Calculated properties

crystal  symmetry  system  functional  remark  result  measured
PdF3  P321  -  PBEsol  -  volume 15.0 A^3/atom  volume = 13.03 Å³/atom (diffraction)
GaSc4N5  Immm  (010) surface, 8.9 Å thick film  MACE-MPA-0+D3(BJ) (machine-learned potential)  -  surface energy σ 1.73 J/m²  -
Co4Zr3Mg  C2/m  -  r²SCAN  -  volume 15.7 A^3/atom  -
SnGe  Cm  neutral lithium interstitial, Sn-rich limit, 36-atom supercell  PBEsol  -  ΔE_f -0.42 eV  -
Ga3B2As5  Imm2  neutral arsenic vacancy (next to 2 B and 2 Ga), 50-atom cell, chemical potentials of the pure elements  r²SCAN+rVV10  doubtful: it includes the strain energy of another functional's geometry  ΔE_f 3.18 eV  -
Al4Co2Rh  R-3m  -  PBEsol  -  formation energy per atom -0.62 eV atom⁻¹  -
CsK2CdF5  Immm  neutral K interstitial, 36-atom cell  HSE06  -  theoretical max. energy gap near E_F 6.138 eV; theoretical gap between the highest occupied and lowest unoccupied levels 0.000 eV  -
Zn3Si2GeP6  C2  -  MACE-MPA-0 (machine-learned potential)  -  formation energy per atom -0.27 eV atom⁻¹  -
Cu2NiMg4  R-3m  -  LDA  -  density of states within about 0.2 eV of the Fermi energy 0.416 states/eV per atom  -
Cu8Ge  I4/mmm  -  LDA  -  density of states within about 0.2 eV of the Fermi energy 0.285 states/eV per atom  -
stannite-type SnMnCu2Se4  -  lead-for-tin substitution, 1/4 substitution  AM05  doubtful: it includes the strain energy of another functional's geometry  ΔE_sub 0.30 eV  -
Sc2SeS  P63/mmc  bromine-for-selenium substitution, 1/8 substitution  MS-B86bl  -  density of states within about 0.4 eV of the Fermi energy 0.412 states/eV per atom  -
TiHfSe4  Imma  neutral fluorine interstitial, 24-atom cell, chemical potentials of the pure elements  r²SCAN+rVV10  doubtful: it includes the strain energy of another functional's geometry  ΔE_f -0.37 eV  -
alpha-YSF  P4/nmm  (100) surface, 14.9 Å film  r²SCAN  -  valence band maximum below the vacuum level 5.81 eV  -
Al5Pt11  P2/m  palladium-for-platinum substitution (site 1 of 7), 1/22 substitution  r²SCAN+SOC  -  density of states within about 0.4 eV of the Fermi energy 0.337 states/eV per atom  -
TaNi2Al2Ge  I4/mmm  -  PBEsol  -  polycrystalline shear wave velocity 2.749 km/s; Θ_D (elastic) 387.9 K  -